Simulation summary

We ran DFT (r2SCAN) on beta-quartz-type aluminum phosphate and found that its electronic permittivity by r2SCAN is 2.20. In the lab, AlPO4 (P3221) shows an electronic permittivity of 2.32 (in the basal plane, optical value quoted from Weber's handbook).